Compound, Space group, Case, Functional, Remark, Result, experiment
B7N5P2, #160, "Si(B) defect (site 5 of 7), 14.3% Si doping", HSE12s, -, density of states within about 0.4 eV of the Fermi energy 0.067 states/eV per atom, -
Mo2VTi2, #166, -, PBEsol+DMFT, -, largest screened d-shell local moment in the paramagnetic phase 0.248 μB; max. instantaneous d moment 1.909 μB; quasiparticle mass enhancement 1.196, -
NbW2TiO8(100) slab, #35, slab thickness = 10.1 Å, HSE06, doubtful: it includes the strain energy of another functional's geometry, specific surface energy 1.15 J/m2, -
W3Ge, #223, "neutral W(Ge) defect, 32-atom cell, W-rich growth conditions", HSE06, doubtful: it includes the strain energy of another functional's geometry, formation energy E_f 0.96 eV, -
Bi3In3Se3S5, #1, -, r²SCAN, -, average distance from S to its 4 nearest neighbors 2.768 Å, -
ordered HfSSe0.25Te0.75, #156, -, LDA, -, density of states within about 0.4 eV of the Fermi energy 0.266 states/eV per atom, -
cotunnite PbCl2(001) slab, -, slab thickness = 5.0 Å, HSE06, -, calculated electronic band gap 3.46 eV, "PbCl2 (Pnma): band gap 4.86 eV (probably a direct gap, at an unstated temperature, from optical spectra, on microcrystals embedded in NaCl)"
MgNaRb2F6, #139, "Ba(Rb) defect, sublattice concentration 1/6", r²SCAN, -, energy of substitution -7.11 eV, -
MoNi7, Fm-3m, "Pb substituting for Mo, 1 in 4", r2SCAN+rVV10, -, density of states within about 0.4 eV of the Fermi energy 1.073 states/eV per atom; spin polarization near the Fermi level -40.90 %; net spin magnetic moment per cell 9.359 μB; largest single-site spin moment (m_max) 0.973 μB, -
In4Cu2AuNi5, #156, "Ag(Cu) defect (next to 3 Au, 5 In and 6 Ni), sublattice concentration 1/6", MACE-MPA-0 (machine-learned potential), -, energy of substitution 0.18 eV, -
Pd2P, #225, -, PET-OMat-S (machine-learned potential), without LO-TO splitting, highest-frequency Γ mode without LO–TO splitting 257 cm^-1, -
Ga2B4As3Sb3, P3m1, "neutral Sb vacancy (site 3 of 3), 36-atom cell", LDA, doubtful, net spin magnetic moment per cell 0.125 μB; largest single-site spin moment (m_max) 0.024 μB, -
ZnGaInO4, #8, -, PBEsol, -, strong-absorption onset (α = 10 μm⁻¹) 3.217 eV; R at 589 nm 14.82 %; real refractive index (589 nm) 2.235; k (589 nm) 0.177; real refractive index (193 nm) 2.218; k (193 nm) 0.625, -
Cs2HOCl, -, "(010) film, about 9 Å thick (on the ordered crystal's own axes)", HISS, -, calculated minimum direct energy gap 5.363 eV, -
Cu2SiTe3(010) slab, #9, slab thickness = 18.7 Å, WC, doubtful: it includes the strain energy of another functional's geometry, specific surface energy 0.42 J/m2, -
SnTiS2Se2(110) slab, #44, slab thickness = 10.2 Å, HSE06, -, calculated electronic band gap 1.16 eV, -
ordered W0.5Mo0.5S1.75Te0.25, #6, -, r2SCAN+rVV10, -, calculated largest Eg near the Fermi energy 0.802 eV; calculated electronic gap between occupied and empty levels 0.802 eV, -
InAl4P4Sb, Imm2, -, r²SCAN, -, V/N 23.0 Å³ per atom, -
CaLaPt4, F-43m, "neutral Pt vacancy, 24-atom cell", HSE06, -, density of states within about 0.4 eV of the Fermi energy 0.489 states/eV per atom, -
AuVTi2, #131, "neutral v(V) defect, 32-atom supercell, referenced to the pure elements", optPBE-vdW, doubtful: it includes the strain energy of another functional's geometry, formation energy E_f 2.33 eV, -
HfCa5SrO8, #71, -, PBEsol, -, calculated electronic band gap 3.94 eV, -
Zn3Zr3N, #227, "Li(Zn) defect (6-fold site), sublattice concentration 1/12", HSE06, -, density of states within about 0.4 eV of the Fermi energy 0.573 states/eV per atom, -
Cu2AgLa8(110) slab, #12, slab thickness = 9.9 Å, N12, -, work function φ 2.35 eV, -
Ga4CuRh3, #12, -, r²SCAN, -, density of states within about 0.4 eV of the Fermi energy 0.301 states/eV per atom, -